Formula; Space group; Method; Result; measured
Sr₂Pb₂HoCu₃O₈; P2₁/c; r²SCAN; "m_h* along b 0.37 m₀; effective mass of holes in the c direction 0.47 m₀"; -
NaScS₂; R3̄m; r²SCAN shifted to the HSE06 gap; "long-wavelength refractive index 2.31; high-frequency dielectric constant 5.33; optical constant n at 589 nm 2.44; long-wavelength birefringence 0.160; Δn at 589 nm 0.210; Abbe number 13"; -
TaNbNi₂B₂; Amm2; r²SCAN; "second-order elastic constant C44 154 GPa; second-order elastic constant C55 135 GPa; second-order elastic constant C66 239 GPa"; -
CrGeVO₆; P4₂nm; r²SCAN+U; "n(V 3d) per atom summed over filled states 2.8; occupied V 3d band centre relative to the VBM -4.49 eV; n(O 2p) per atom summed over filled states 4.9; occupied O 2p band centre relative to the VBM -3.65 eV"; -
Li₂P₃; C2/m; r²SCAN; calculated bandgap 1.07 eV; -
ZrFe₆Ga₆; Immm; r²SCAN; "average net Bader charge per Zr atom 1.53 e; average net Bader charge per Fe atom -0.06 e; average net Bader charge per Ga atom -0.19 e"; -
Nb₃Ni₅Sb₅; C2; r²SCAN shifted to the HSE06 gap; "calculated energy difference ΔE (absorption onset minus band gap) 0.47 eV; direct optical absorption onset E_onset at 10 μm⁻¹ 1.47 eV; coefficient of direct absorption for 589 nm light 49 per μm; η_max of an ideal 0.5 μm thick solar cell (direct transitions only) 16.3 %"; -
γ-TeO₂; -; r²SCAN shifted to the HSE06 gap; "refractive index at 589 nm for light polarized along a 2.16; index of refraction for b-polarized light (589 nm) 2.15; refractive index at 589 nm for light polarized along c 2.23"; "TeO2 (paratellurite, P41212): refractive index 2.3373 (at 1152 nm, along c, 298 K); TeO2 (tetragonal, P41212): refractive index 2.2738 (at 589 nm, in the basal plane)"
Mn₃Fe₃Ge₂; P6̄m2; r²SCAN; "n(Ge 4p) per atom summed over filled states 3.4; centroid of the occupied Ge 4p PDOS (E_F = 0) -4.23 eV"; -
Sc₉Mg₅Ni₄; P4/mmm; r²SCAN; E_f -0.26 eV/atom; -
MgMnB14; Imma; HSE; calculated bandgap 0.75 eV; -
Mg2Pt3Ge2; R3m; r²SCAN; N(E_F) with SOC 0.61 per eV per atom; -
ScAuSi; P6₃mc; r²SCAN; V/N 17.8 Å³ per atom; ScAuSi (P-6m2): volume 17.42 Å³/atom (diffraction)
ordered Cs₀.₂₅Li₀.₇₅At; Pm; r²SCAN+rVV10; E_f -1.25 eV/atom; -
CaIr3B2; P6/mmm; r²SCAN; "minimum Ir–B interatomic distance 2.18 Å; nearest-neighbour Ca–Ca distance 2.92 Å"; -
Ba₁₂MgAu₅; Immm; r²SCAN; "absolute value of the spin moment μ_S at the Mg site (SOC included) 0.23 μ_B; total spin mag. moment incl. SO coupling 1.49 μB per formula unit"; -
BaAg2As2; I4/mmm; r²SCAN; "V_zz(As) 23.8 ×10²¹ V/m²; (V_xx − V_yy)/V_zz at the As site 0.00; unsigned quadrupole coupling constant (QCC) of As 179 MHz; frequency of the uppermost As NQR line 89.4 MHz"; -
Sr₂MgPt₂; Immm; r²SCAN; DOS at E_F 0.44 per eV per atom; -
Pd₄AuIn₃; P4/mmm; r²SCAN; "volume-normalized absorption cross section of a small nanosphere in water (400–700 nm) 31 μm²/μm³; volume-normalized absorption cross section of a small nanosphere in water (700–1350 nm) 3.1 μm²/μm³"; -
Ti₂V₂Mo₃; R3̄m; r²SCAN; mean interband ε″ (800–2500 nm) 52; -
RhSnF6; P-1; r²SCAN; "V_zz(Rh) -17.3 ×10²¹ V/m²; (V_xx − V_yy)/V_zz at the Rh site 0.02; V_zz(Sn) -10.4 ×10²¹ V/m²; (V_xx − V_yy)/V_zz at the Sn site 0.08"; -
TlMnBr₂F; P4/mmm; r²SCAN+U+rVV10; "electron density-of-states effective mass 0.26 m₀; effective density of states in the conduction band at 300 K 3.4e+18 cm^-3; energy offset of the next same-spin conduction band 1.31 eV; effective mass (holes) 0.50 m₀; m_dh* 0.47 m₀; N_V (300 K) 8e+18 cm^-3"; -
Ho₆CoTe₂; P6̄2m; r²SCAN+rVV10; "average net Bader charge per Ho atom 0.97 e; average net Bader charge per Co atom -2.40 e; average net Bader charge per Te atom -1.72 e"; -
BaFeTeO₆; P312; r²SCAN+U; "shear modulus 39.4 GPa; E 104 GPa; Poisson's ratio 0.31; mass density 5.14 g/cm³; bulk modulus under hydrostatic loading 88.9 GPa; universal anisotropy factor A_U 1.2"; -